Simulation summary

Formula, Space group, System, observed, Method, Result
NbVMo2, P4/mmm, -, -, mBEEF, volume 15 Å³ per atom
ZrSi3CGe3, Amm2, -, -, DFT-HSE06, lowest optical phonon at the zone centre (negative if imaginary) -100.4 cm⁻¹
ordered Mg0.25Hg0.25Zn0.5Te0.75Se0.25, Cm, -, -, DFT-r2SCAN, density 5.694 g/cm³; mean distance to the nearest neighbour 2.594 Å; lattice constant a 8.741 Å; lattice constant b 8.693 Å; lattice constant c 7.643 Å; β of the conventional cell 124.8 °
Li2NaTaS4, P-42m, -, -, PBEsol0, calculated smallest direct gap 4.959 eV
L12 VRh3, -, under uniaxial strain of +1.5% in the [111] direction, unstrained VRh3 (Pm-3m): volume 13.66 Å³/atom (diffraction), rev-vdW-DF2, volume 14 Å³ per atom
ordered Cd0.25Zn0.75Se0.5Te0.5, Cm, ε_biax = +2.4% in the (001) plane, -, DFT-HSE06, lattice constant a 16.17 Å; lattice constant b 4.362 Å; lattice constant c 7.318 Å; density 5.321 g/cm³; mean distance to the nearest neighbour 2.557 Å; shortest distance from Cd to its first shell of neighbours 2.677 Å
Ta2NbWSe6, R3, -, -, DFT (LDA), density of states within about 0.2 eV of the Fermi level 0.650 states/eV per atom
ZrW2S5Se, Cm, P = 6 GPa, -, GFN1-xTB (tight binding), lowest optical phonon at the zone centre (negative if imaginary) 67.33 cm⁻¹